{"compound": "Ta₅VMo₄", "space_group": "P4/mmm, no. 123", "method": "WC", "remark": "doubtful: it includes the strain energy of another functional's geometry", "ΔE_f [eV/atom]": -0.1}
{"compound": "La4Ru4SnGeSi2", "space_group": "I4mm", "method": "SG4", "ΔE_f [eV/atom]": -0.7}
{"compound": "Sc₆ReO₁₂", "space_group": "R3̄, no. 148", "method": "HSE06", "ΔE_f [eV/atom]": -3.3}
{"compound": "triclinic bismuth orthoniobate", "method": "r²SCAN+D3(BJ)-ATM", "ΔE_f [eV/atom]": -2.3}
{"compound": "LaScRu₂O₆", "space_group": "R3, no. 146", "method": "MACE-MPA-0 (machine-learned potential)", "ΔE_f [eV/atom]": -2.2}
{"compound": "HfTiTe₂", "space_group": "P6̄2m, no. 189", "method": "r²SCAN+rVV10+SOC", "ΔE_f [eV/atom]": -0.8}
{"compound": "β-disodium disulfide", "method": "PBEsol+D3", "ΔE_f [eV/atom]": -1.0, "experimental value": "formation enthalpy -398 kJ/mol for Na2S2 (powder, 298.15 K, experimental value quoted from the National Bureau of Standards tables)"}
{"compound": "Ti₆WCo₅", "space_group": "Immm, no. 71", "method": "MACE-MPA-0 (machine-learned potential)", "ΔE_f [eV/atom]": -0.3}
{"compound": "BaMg6Ag4", "space_group": "P-6m2", "method": "r²SCAN+D4", "remark": "doubtful: it includes the strain energy of another functional's geometry", "ΔE_f [eV/atom]": -0.1}
{"compound": "In₂Ga₂P₃As", "space_group": "P3m1, no. 156", "method": "HSE06", "ΔE_f [eV/atom]": -0.4}
{"compound": "Cs₂TcBr₆", "space_group": "Fm3̄m, no. 225", "method": "r²SCAN", "ΔE_f [eV/atom]": -1.3}
{"compound": "Sn2SSe3", "space_group": "P2/m", "system": "sheet, 1 layer", "method": "LDA", "remark": "doubtful: it includes the strain energy of another functional's geometry", "ΔE_f [eV/atom]": -0.3}
{"compound": "LiCd2GaSe2S2", "space_group": "Fmm2", "method": "PBEsol", "ΔE_f [eV/atom]": -0.8}
{"compound": "Fe₃Co₂Pt₄Ni", "space_group": "Pmm2, no. 25", "method": "r²SCAN", "ΔE_f [eV/atom]": -0.2}
{"compound": "HfTiAuCu", "space_group": "P4mm", "method": "TM", "remark": "doubtful: it includes the strain energy of another functional's geometry", "ΔE_f [eV/atom]": -0.3}
{"compound": "Y₅IrRhO₁₂", "space_group": "C2, no. 5", "method": "PBEsol", "ΔE_f [eV/atom]": -2.7}
{"compound": "InGaAl10N10As2", "space_group": "P1", "method": "PET-OMat-S (machine-learned potential)", "ΔE_f [eV/atom]": -0.9}
{"compound": "Cs₆P₂Se₅S", "space_group": "Cm, no. 8", "method": "HSE06", "ΔE_f [eV/atom]": -1.0}
{"compound": "Pt3Ge2Si2", "space_group": "C2/m", "method": "PBEsol", "ΔE_f [eV/atom]": -0.5}
{"compound": "Hf₄Ag₃AuCu₁₆", "space_group": "P4̄3m, no. 215", "method": "r²SCAN", "ΔE_f [eV/atom]": -0.2}
{"compound": "PbZnTe2", "space_group": "P3m1", "system": "sheet, 1 layer", "method": "rVV10", "ΔE_f [eV/atom]": -0.1}
{"compound": "InAl3GaBP6", "space_group": "Cm", "method": "PBEsol", "ΔE_f [eV/atom]": -0.3}
{"compound": "Ti₂Ni₂Ga", "space_group": "P4/mbm, no. 127", "method": "r²SCAN", "ΔE_f [eV/atom]": -0.5}
{"compound": "Rb2Na2Pb4SbAs3", "space_group": "Cm", "method": "PET-MAD-S 1.6 (machine-learned potential)", "ΔE_f [eV/atom]": -0.4}
{"compound": "KNaTeBr₆", "space_group": "P312, no. 149", "method": "HSE06", "remark": "doubtful: it includes the strain energy of another functional's geometry", "ΔE_f [eV/atom]": -1.1}
{"compound": "Zr₂RhCo", "space_group": "Cmcm, no. 63", "method": "HSE06", "ΔE_f [eV/atom]": -0.5}
{"compound": "FeCo₂Ni₅", "space_group": "Cmmm, no. 65", "method": "optB88-vdW", "remark": "doubtful: it includes the strain energy of another functional's geometry", "ΔE_f [eV/atom]": 0.0}
{"compound": "eulytine (bismuth orthosilicate)", "method": "HSE06", "ΔE_f [eV/atom]": -2.0}
{"compound": "HfTaTeSSe2", "space_group": "C2/m", "method": "HSE06+D3(BJ)", "remark": "doubtful: it includes the strain energy of another functional's geometry", "ΔE_f [eV/atom]": -1.1}
{"compound": "TiRuSi", "space_group": "Pnma", "method": "PBEsol", "ΔE_f [eV/atom]": -0.9}
{"compound": "SnPb3Se4", "space_group": "Cm", "method": "r²SCAN+rVV10", "remark": "doubtful: it includes the strain energy of another functional's geometry", "ΔE_f [eV/atom]": -0.6}
{"compound": "Lu₂Cu₂O₅", "space_group": "C2/m, no. 12", "method": "HSE06", "remark": "doubtful: it includes the strain energy of another functional's geometry", "ΔE_f [eV/atom]": -2.2}